Calculated properties

[r²SCAN] Sc2Ir2Al in Immm: atomic volume = 17.7 Å³/atom
[r²SCAN] Sc2Au3Ga5 in Cmc21: atomic volume = 17.9 Å³/atom
[r²SCAN] Ti2AgN in Pmmn: atomic volume = 13.4 Å³/atom
[r²SCAN] K5Tl3O in Cmcm: atomic volume = 33.6 Å³/atom; vs lab value: volume 33.10 Å³/atom (273 K, diffraction)
[r²SCAN] tetragonal Am2MnO2Se2 in P-4m2: atomic volume = 20.0 Å³/atom
[r²SCAN] cubic CoLiSnZr in F-43m: atomic volume = 15.3 Å³/atom
[r²SCAN] TlVO3 in Pbcm: atomic volume = 16.7 Å³/atom
[r2SCAN+rVV10] monoclinic Na2SbSe4Y in P2/m: atomic volume = 25.3 Å³/atom
[r2SCAN+U] Tl4MnPu3O12 in Im-3m: atomic volume = 15.4 Å³/atom
[r²SCAN] rhombohedral AlLa2Pd6 in R-3m: atomic volume = 19.1 Å³/atom
[r2SCAN+rVV10] triclinic C24H18Cl2N4O2 in P-1: atomic volume = 9.9 Å³/atom
[r²SCAN] monoclinic AuCs4Sb in C2/c: atomic volume = 50.2 Å³/atom
[r2SCAN+rVV10] monoclinic C12H12CoN4O4 in C2/c: atomic volume = 9.5 Å³/atom
[r²SCAN] orthorhombic As2BaRh in Cmcm: atomic volume = 22.9 Å³/atom
[r²SCAN] Na3Sc2NpSe6 in C2/m: atomic volume = 24.4 Å³/atom
[r²SCAN] hexagonal N2SY4Zn in P-6m2: atomic volume = 18.8 Å³/atom